Computed values

| crystal | symmetry | system | theory | remark | result | experimental value |
|---|---|---|---|---|---|---|
| Bi4As2Se3 | P-3m1 | -1% uniaxial strain along [1-100] | rVV10 | doubtful: the gap is so narrow that the bands may be crossed or inverted | computed smallest valence-to-conduction band gap at the same k-point 0.094 eV | - |
| Na2SiGeH6 | Pm | - | PBEsol+D3 | - | computed smallest valence-to-conduction band gap at the same k-point 1.925 eV | - |
| Ca2 O4 Pd1 | No. 65 | - | DFT-HSE06 | - | computed smallest valence-to-conduction band gap at the same k-point 3.189 eV | - |
| BaScSe2F | P4/mmm | - | mTASK | - | computed smallest valence-to-conduction band gap at the same k-point 2.532 eV | - |
| Ag1 O2 Rb3 | No. 72 | - | r2SCAN+D3(BJ) | - | computed smallest valence-to-conduction band gap at the same k-point 1.895 eV | - |
| LaSc2In3N6 | P3m1 | - | DFT-HSE06 | - | computed smallest valence-to-conduction band gap at the same k-point 1.968 eV | - |
| PTeS2 | P1 | - | evGW@r2SCAN | - | computed smallest valence-to-conduction band gap at the same k-point 2.211 eV | - |
| Al1 B3 Sb4 | No. 6 | - | DFT-r2SCAN | doubtful: the gap is so narrow that the bands may be crossed or inverted | computed smallest valence-to-conduction band gap at the same k-point 0.200 eV | - |
| Cd1 O4 Zn3 | No. 160 | fixed MgZn<sub>3</sub>O<sub>4</sub> cell | PBEsol+U | - | computed smallest valence-to-conduction band gap at the same k-point 0.450 eV | Cd1 O4 Zn3 (alloy, P63mc): band gap = 2.46 eV (film, near-band-edge luminescence) |
| Al1 Ga3 Se4 Te2 | No. 8 | - | evGW@r2SCAN | - | computed smallest valence-to-conduction band gap at the same k-point 2.359 eV | - |
| As4 In5 Sb1 | No. 119 | +2.4% uniaxial deformation along [001] | HISS+SOC | - | computed smallest valence-to-conduction band gap at the same k-point 0.300 eV; E<sub>strain</sub> 3.244 meV/atom; axial stress under uniaxial loading (tensile positive) 1.506 GPa | - |
| Au1 Sb1 Sr2 | No. 225 | - | MN12-SX | - | computed smallest valence-to-conduction band gap at the same k-point 1.343 eV | - |